First-principles data

| compound | symmetry | case | functional | volume [A^3/atom] | observed |
|---|---|---|---|---|---|
| In4PAs2Sb | Amm2, orthorhombic | -1.6% uniaxial deformation along [010] | GGA-PBE | 30.3 | - |
| Ga3Al5As8 | P3m1, trigonal | -1.2% (11-20) biaxial strain | PET-MAD-S 1.6 (machine-learned potential) | 22.5 | - |
| SbMoN | P4/nmm | - | GGA-PBEsol | 16.6 | - |
| calcite (CaCO3) | - | +1.6% (0001) biaxial strain | GGA-PBEsol | 12.3 | unstrained CaCO3 (R-3c): volume = 12.24 Å³/atom (diffraction) |